Calculated properties

D03 Fe3Ge
functional: DFT (PBEsol)
length of lattice vector a: 5.634 Å
D_calc: 8.921 g/cm³
⟨dNN⟩: 2.440 Å
experiment: Fe3Ge (Fm-3m): a = 5.77 Å (nanostructure, HAADF-STEM)

Ga4Al3Sb4As3 (R3m)
functional: r2SCAN meta-GGA
remark: doubtful: the gap is so narrow that the bands may be crossed or inverted
theoretical VBM–CBM gap: 0.02 eV

InPt2Sc3 (P4/mmm)
functional: r2SCAN meta-GGA
ΔHf: -1.07 eV/atom

Mn3CoFe2 (P2/m), -0.5% biaxial strain in the (010) plane
functional: DFT (PBEsol)
maximum first-shell bond length around cobalt: 2.438 Å
perpendicular strain ε⊥ along the (010) normal: 0.249 %

CoFeSi (P6_3/mmc), on the lattice of FeCoGa
functional: WC
density of states within about 0.2 eV of the Fermi energy: 1.097 states/eV per atom
spin polarization near EF: -46.61 %
largest on-site spin moment: 2.050 μ_B

AgRu4Ir (P3m1), on the lattice of IrCo4Ag
functional: PBEsol+DMFT
maximum dynamically screened moment of a d shell in the paramagnetic state: 0.094 μ_B
maximum equal-time d-shell moment: 1.559 μ_B
QP mass enhancement: 1.116

VCu2AgSe4 (P-42m)
functional: DFT (PBEsol)
lowest optical-branch frequency at the BZ center (negative for an imaginary mode): 58.80 cm⁻¹

Mn2PbCl6 (P-31m), +2% uniaxial strain along [0001], other dimensions held
functional: DFT-LDA
largest on-site spin moment: 4.260 μ_B
magnetocrystalline anisotropy per atom (positive favours an easy axis over an easy plane): -0.051 meV atom⁻¹
MCA energy density (+ easy axis, − easy plane): -0.322 MJ/m³
element-resolved orbital moment for the most magnetic element: 0.009 μ_B

C11H17NSe3 (P1)
functional: r2SCAN+D3(BJ)
theoretical smallest valence-to-conduction band gap at the same k-point: 2.840 eV

NbRh5 (Cmmm), -0.8% biaxial strain in the (010) plane
functional: DFT (PBEsol)
volume: 13.9 Å^3/atom

AlGdH6 (R-3m), on the lattice of PrAlH6
functional: sX-LDA
largest on-site spin moment: 6.886 μ_B

CoCuNb (P6_3/mmc)
functional: SevenNet-l3i5 (machine-learned potential)
remark: doubtful: it relaxed to a cell whose proportions differ from the given one's by over 8%
ΔHf: -0.01 eV/atom

Zn3Se2Te (I-4m2)
functional: WC
hole eff. mass (directional harmonic avg.): 0.179 m₀
median energy of optical excitations: 4.712 eV

TaTi2MgO6 (R3)
functional: r2SCAN meta-GGA
theoretical VBM–CBM gap: 0.00 eV

Pt2Mo2S5Te3 (P3m1)
functional: r2SCAN+D3(BJ)
theoretical VBM–CBM gap: 0.00 eV

CuPtBa2Sb2 (P-6m2)
functional: r2SCAN meta-GGA
volume: 29.6 Å^3/atom